According to r2SCAN meta-GGA, cubic KTaO₃ (biaxially strained by -3% in the (001) plane) has an E(ε) − E(0) of 41.97 meV atom⁻¹ and a direction-averaged in-plane stress σ_ip (positive for tension) of -18.48 GPa. According to DFT (PBE), CdSiN₂ [R3m] (at the lattice parameters of ZnSiN₂) (remark: without LO-TO splitting) has a maximum zone-center phonon frequency (no LO-TO splitting) of 1197 1/cm. According to DFT (PBE), Ba₂TiMnO₆ [P4/mmm] (remark: not the ground state; doubtful: it includes the strain energy of another functional's geometry) has an enthalpy of formation of -2.60 eV per atom. According to DFT (PBE), Sr₂MgReS₆ [I4/m] has an enthalpy of formation of -1.04 eV per atom. At the PBE+U level, BaSrCrO₄ [Pna2₁] shows a mean atomic volume of 17.0 Å3/atom. At the HSE06 hybrid DFT level, CaIn₂AsP [P6₃mc] shows a calculated energy band gap of 0.76 eV. At the MACE-MPA-0+D3(BJ) (machine-learned potential) level, WSeTe [P6̄m2] (biaxially strained by -0.75% in the (0001) plane) shows an E(ε) − E(0) of 1.315 meV atom⁻¹ and a direction-averaged in-plane stress σ_ip (positive for tension) of -1.242 GPa. According to HSE06@PBE, ordered HfS₀.₄Se₁.₆ [P3̄m1] (ordered P3̄m1 structure with 10% unlike-atom pairs) has a calculated minimum vertical band gap of 2.100 eV. According to DFT-LDA, Ni₃Sb [Pm3̄m] has a mean atomic volume of 12.2 Å3/atom. In the lab, Ni3Sb (Pmmn) shows a volume of 13.02 Å³/atom (diffraction). According to DFT (PBEsol), InAlAsSb [R3m] has a ρ of 4.923 g/cm3, a nearest-neighbor distance averaged over all atoms of 2.611 angstrom, a unit-cell parameter a of 4.306 angstrom, a unit cell dimension c of 21.33 angstrom and a mean distance d_avg of the 4 nearest atoms from the In site of 2.712 angstrom. At the DFT (PBEsol) level, KFe₂As₂ [I4/mmm] (uniaxial strain ε = +1% along [100]) shows a unit cell dimension c of 13.79 angstrom, a ρ of 5.286 g/cm3, a nearest-neighbor distance averaged over all atoms of 2.511 angstrom, a smallest first-neighbour distance of potassium of 3.337 angstrom, a longest center-to-vertex distance in the K coordination polyhedron of 3.929 angstrom and a mean transverse strain ε_trans of -0.397 %. Experimentally, unstrained KFe2As2 (ThCr2Si2-type tetragonal (122-type), I4/mmm) has a = 3.841, c = 13.837 Å (powder). According to r2SCAN meta-GGA, SbFeO₂F₂ [C2/c] (biaxially strained by +1% in the (100) plane) has a longest center-to-vertex distance in the F coordination polyhedron of 1.996 angstrom and a (100) out-of-plane strain of -0.293 %.